DFT results

cubic KNbO<sub>3</sub>, -0.5% uniaxial deformation along [001]; HSE06; onset of strong absorption (10 per μm): 3.732 eV; reflectance at 589 nm: 15.06 %; refractive index at 589 nm: 2.268; extinction coefficient at 589 nm: 0.000; refractive index at 193 nm: 2.130; vs experimental value: unstrained KNbO3 (Amm2): refractive index = 2.33 (at 633 nm)
Al<sub>3</sub>InN<sub>4</sub> in Pm-3m, No. 221; SCAN; onset of strong absorption (10 per μm): 4.912 eV; reflectance at 589 nm: 16.75 %; refractive index at 589 nm: 2.385; extinction coefficient at 589 nm: 0.000; refractive index at 193 nm: 3.266; extinction coefficient at 193 nm: 0.565
Ca<sub>2</sub>Ga<sub>2</sub>O<sub>5</sub> in Ima2, No. 46, -1.2% uniaxial deformation along [010]; HSEsol; onset of strong absorption (10 per μm): 5.490 eV; reflectance at 589 nm: 8.953 %; refractive index at 589 nm: 1.854; extinction coefficient at 589 nm: 0.000; refractive index at 193 nm: 2.149; extinction coefficient at 193 nm: 0.261
BaZrO<sub>3</sub> in I4/mcm, No. 140; optPBE-vdW; onset of strong absorption (10 per μm): 4.064 eV; reflectance at 589 nm: 15.36 %; refractive index at 589 nm: 2.289; extinction coefficient at 589 nm: 0.000; refractive index at 193 nm: 1.770; extinction coefficient at 193 nm: 1.569
N in Pa-3, No. 205; rev-vdW-DF2; onset of strong absorption (10 per μm): 8.471 eV; reflectance at 589 nm: 3.036 %; refractive index at 589 nm: 1.422; extinction coefficient at 589 nm: 0.000; refractive index at 193 nm: 1.597; extinction coefficient at 193 nm: 0.000; vs experimental value: N2 (Pa-3): refractive index = 1.22 (film, at 632.8 nm, 20 K)
HgPbS in P3m1, No. 156; r2SCAN+rVV10; onset of strong absorption (10 per μm): 1.473 eV; reflectance at 589 nm: 45.57 %; refractive index at 589 nm: 4.547; extinction coefficient at 589 nm: 1.627; refractive index at 193 nm: 0.878; extinction coefficient at 193 nm: 1.840
CaSnO<sub>3</sub> in P4/mbm, No. 127; r2SCAN+D3(BJ); onset of strong absorption (10 per μm): 4.427 eV; reflectance at 589 nm: 11.00 %; refractive index at 589 nm: 1.992; extinction coefficient at 589 nm: 0.000; refractive index at 193 nm: 2.430; extinction coefficient at 193 nm: 0.439
AgAlSe<sub>2</sub> in P-4m2, No. 115; HSE06; onset of strong absorption (10 per μm): 3.802 eV; reflectance at 589 nm: 19.15 %; refractive index at 589 nm: 2.549; extinction coefficient at 589 nm: 0.122; refractive index at 193 nm: 2.346; extinction coefficient at 193 nm: 1.548; vs experimental value: AgAlSe2 (chalcopyrite, I-42d): refractive index = 2.47
InAl<sub>2</sub>As<sub>3</sub> in Cm, No. 8, Cm site ordering; SCAN0; onset of strong absorption (10 per μm): 3.748 eV; reflectance at 589 nm: 24.47 %; refractive index at 589 nm: 2.958; extinction coefficient at 589 nm: 0.000; refractive index at 193 nm: 2.121; extinction coefficient at 193 nm: 2.881
wurtzite-stannite Cu<sub>2</sub>ZnSiS<sub>4</sub>, +1.5% uniaxial deformation along [001]; mBJ; onset of strong absorption (10 per μm): 3.270 eV; reflectance at 589 nm: 19.95 %; refractive index at 589 nm: 2.614; extinction coefficient at 589 nm: 0.003; refractive index at 193 nm: 2.619; extinction coefficient at 193 nm: 1.235
InAlCl<sub>6</sub> in C2, No. 5, +0.5% uniaxial deformation along [100]; rev-vdW-DF2; onset of strong absorption (10 per μm): 3.929 eV; reflectance at 589 nm: 11.33 %; refractive index at 589 nm: 2.015; extinction coefficient at 589 nm: 0.000; refractive index at 193 nm: 2.237; extinction coefficient at 193 nm: 0.403
rock-salt SnTe in Fm-3m, +0.5% uniaxial strain along [111]; mBJ; onset of strong absorption (10 per μm): 0.816 eV; reflectance at 589 nm: 72.86 %; refractive index at 589 nm: 3.047; extinction coefficient at 589 nm: 5.341; refractive index at 193 nm: 1.509; extinction coefficient at 193 nm: 1.712; vs experimental value: unstrained SnTe (rock salt, Fm-3m): refractive index = 6.5 (300 K)
Hg<sub>3</sub>PbS<sub>2</sub>Se<sub>2</sub> in Cmm2, No. 35; B1WC; onset of strong absorption (10 per μm): 2.146 eV; reflectance at 589 nm: 30.47 %; refractive index at 589 nm: 3.402; extinction coefficient at 589 nm: 0.437; refractive index at 193 nm: 1.679; extinction coefficient at 193 nm: 1.789
LuScCu<sub>2</sub>O<sub>2</sub>Se<sub>2</sub> in P4mm, No. 99, -3% uniaxial deformation along [110]; mBJ; onset of strong absorption (10 per μm): 2.478 eV; reflectance at 589 nm: 25.96 %; refractive index at 589 nm: 3.078; extinction coefficient at 589 nm: 0.004; refractive index at 193 nm: 2.588; extinction coefficient at 193 nm: 1.820
CdAs<sub>2</sub> in I4<sub>1</sub>22, No. 98; mBEEF; onset of strong absorption (10 per μm): 1.824 eV; reflectance at 589 nm: 42.31 %; refractive index at 589 nm: 4.552; extinction coefficient at 589 nm: 0.857; refractive index at 193 nm: 1.292; extinction coefficient at 193 nm: 2.234
thortveitite-type Mg2As2O7 in C2/m, +2% uniaxial strain along [010], other dimensions held; HSE06; onset of strong absorption (10 per μm): 6.463 eV; reflectance at 589 nm: 6.704 %; refractive index at 589 nm: 1.699; extinction coefficient at 589 nm: 0.000; refractive index at 193 nm: 2.033; extinction coefficient at 193 nm: 0.143
MgZn5Se6 in R32; r²SCAN; onset of strong absorption (10 per μm): 2.922 eV; reflectance at 589 nm: 22.66 %; refractive index at 589 nm: 2.813; extinction coefficient at 589 nm: 0.095; refractive index at 193 nm: 1.882; extinction coefficient at 193 nm: 1.825
PbGe<sub>2</sub>Br<sub>6</sub> in C2/m, No. 12; r2SCAN+rVV10; onset of strong absorption (10 per μm): 3.423 eV; reflectance at 589 nm: 19.79 %; refractive index at 589 nm: 2.603; extinction coefficient at 589 nm: 0.000; refractive index at 193 nm: 1.255; extinction coefficient at 193 nm: 2.346
LaSeH in P-6m2, No. 187, fixed LuSeH cell; PBEsol; onset of strong absorption (10 per μm): 2.986 eV; reflectance at 589 nm: 31.28 %; refractive index at 589 nm: 3.538; extinction coefficient at 589 nm: 0.011; refractive index at 193 nm: 1.854; extinction coefficient at 193 nm: 1.605
Y<sub>2</sub>ZnSnO<sub>6</sub> in C2/m, No. 12, under 7.5 GPa; DD-RSH-CAM; onset of strong absorption (10 per μm): 7.584 eV; reflectance at 589 nm: 9.389 %; refractive index at 589 nm: 1.884; extinction coefficient at 589 nm: 0.000; refractive index at 193 nm: 2.177; extinction coefficient at 193 nm: 0.003
BaSc<sub>2</sub>Te<sub>4</sub>O<sub>12</sub> in P-1, No. 2, -1.2% uniaxial deformation along [100]; mBEEF; onset of strong absorption (10 per μm): 4.259 eV; reflectance at 589 nm: 11.48 %; refractive index at 589 nm: 2.025; extinction coefficient at 589 nm: 0.000; refractive index at 193 nm: 2.232; extinction coefficient at 193 nm: 1.216
K<sub>2</sub>SBr<sub>3</sub>F<sub>3</sub> in Fmm2, No. 42; HSE06; onset of strong absorption (10 per μm): 2.721 eV; reflectance at 589 nm: 11.72 %; refractive index at 589 nm: 2.041; extinction coefficient at 589 nm: 0.000; refractive index at 193 nm: 1.706; extinction coefficient at 193 nm: 0.183
MgGeF<sub>6</sub> in P-31c, No. 163; r²SCAN; onset of strong absorption (10 per μm): 7.731 eV; reflectance at 589 nm: 2.966 %; refractive index at 589 nm: 1.416; extinction coefficient at 589 nm: 0.000; refractive index at 193 nm: 1.525; extinction coefficient at 193 nm: 0.000
Al7InN8 in P-3m1; r²SCAN; onset of strong absorption (10 per μm): 5.685 eV; reflectance at 589 nm: 15.80 %; refractive index at 589 nm: 2.320; extinction coefficient at 589 nm: 0.000; refractive index at 193 nm: 3.210; extinction coefficient at 193 nm: 0.415
PbHgZn<sub>2</sub>Te<sub>4</sub> in P3m1, No. 156; HSE12; onset of strong absorption (10 per μm): 2.052 eV; reflectance at 589 nm: 33.48 %; refractive index at 589 nm: 3.638; extinction coefficient at 589 nm: 0.602; refractive index at 193 nm: 1.718; extinction coefficient at 193 nm: 2.139
SnCdSSe in P2/m, No. 10, under biaxial strain of -1.6% in the (001) plane; r²SCAN; onset of strong absorption (10 per μm): 1.484 eV; reflectance at 589 nm: 47.77 %; refractive index at 589 nm: 4.003; refractive index at 193 nm: 1.135; extinction coefficient at 193 nm: 1.885
PbTe in P6<sub>3</sub>/mmc, No. 194, uniaxially strained by +2% along [0001], zero transverse strain; HSE06; onset of strong absorption (10 per μm): 1.937 eV; reflectance at 589 nm: 52.98 %; refractive index at 589 nm: 6.117; extinction coefficient at 589 nm: 1.180; refractive index at 193 nm: 0.818; extinction coefficient at 193 nm: 2.096; vs experimental value: unstrained PbTe (Fm-3m): refractive index = 5.5 (infrared)
SiCl<sub>4</sub> in I-43m, No. 217, under 1 GPa; rev-vdW-DF2; onset of strong absorption (10 per μm): 5.966 eV; reflectance at 589 nm: 7.914 %; refractive index at 589 nm: 1.783; extinction coefficient at 589 nm: 0.000; refractive index at 193 nm: 2.329; extinction coefficient at 193 nm: 0.241
CsKCu<sub>2</sub>C<sub>4</sub> in P4/mmm, No. 123, fixed KRbCu<sub>2</sub>C<sub>4</sub> cell; r²SCAN; onset of strong absorption (10 per μm): 2.307 eV; reflectance at 589 nm: 17.27 %; refractive index at 589 nm: 2.351; extinction coefficient at 589 nm: 0.372; refractive index at 193 nm: 1.572; extinction coefficient at 193 nm: 0.312
CuPN<sub>2</sub> in I-42d, No. 122; HSE06; onset of strong absorption (10 per μm): 4.825 eV; reflectance at 589 nm: 14.71 %; refractive index at 589 nm: 2.245; extinction coefficient at 589 nm: 0.000; refractive index at 193 nm: 2.575; extinction coefficient at 193 nm: 0.762
Rb<sub>2</sub>SnH<sub>5</sub>F in I4mm, No. 107, +0.75% uniaxial deformation along [100]; DD-r2SCANH; onset of strong absorption (10 per μm): 7.000 eV; reflectance at 589 nm: 5.365 %; refractive index at 589 nm: 1.603; extinction coefficient at 589 nm: 0.000; refractive index at 193 nm: 1.911; extinction coefficient at 193 nm: 0.064
Zn<sub>2</sub>Cd<sub>2</sub>SSe<sub>3</sub> in P-42<sub>1</sub>m, No. 113; HSE06; onset of strong absorption (10 per μm): 3.535 eV; reflectance at 589 nm: 19.88 %; refractive index at 589 nm: 2.609; extinction coefficient at 589 nm: 0.038; refractive index at 193 nm: 2.814; extinction coefficient at 193 nm: 1.825